Calculated properties

CsCuBr₂ (space group #129) by PET-OMAD-S (machine-learned potential) => volume 30.0 Å³ per atom
Cd5SeTe4 (space group I-4m2) by r²SCAN => volume 33.9 Å³ per atom
Hf₄Fe₃Rh (space group #47) by SevenNet-l3i5 (machine-learned potential) => volume 16.0 Å³ per atom
FeSi-type RuSi (space group #198), +1.5% (111) biaxial strain by HSE => volume 13.1 Å³ per atom
C₁₀H₆F₆N₂O₂ (space group #2), P = 4 GPa by r2SCAN+D4 => volume 8.4 Å³ per atom; vs measured: C10H6F6N2O2 (P-1) at ambient pressure: volume 10.64 Å³/atom (294 K, diffraction)
Cu₂NiSn (space group #123), -1.5% strain applied along the [110] axis by GGA-PBEsol => volume 13.2 Å³ per atom; vs measured: unstrained Cu2NiSn (Fm-3m): volume 13.26 Å³/atom (diffraction)
NiSiP2 (space group P-4m2) by DFT-LDA => volume 16.2 Å³ per atom
Ga4B3N7 (space group R3m) by GGA-PBEsol => volume 9.0 Å³ per atom
Sn₃Bi₂Se₃Te₃ (space group #12) by MACE-MPA-0 (machine-learned potential) => volume 31.7 Å³ per atom
Sc₃GaAl₂N₆ (space group #8), -1.6% strain applied along the [001] axis by GGA-PBEsol => volume 11.9 Å³ per atom
YPd₅Al₂ (space group #139), P = 20 GPa by GGA-PBEsol => volume 13.9 Å³ per atom
Ti₄C₃Sn (space group #166) by GGA-PBEsol => volume 12.3 Å³ per atom
ordered OsAsTe₀.₅Se₀.₅ (space group #2) by GGA-PBEsol => volume 18.9 Å³ per atom
WPt₄ (space group #87), +2.4% (110) biaxial strain by EAM (force field) => volume 15.9 Å³ per atom
Sn₂ZnO₂Cl₂ (space group #12) by HSE => volume 21.0 Å³ per atom
Sn2Si2CGe3 (space group Cmm2) by GGA-PBEsol => volume 21.1 Å³ per atom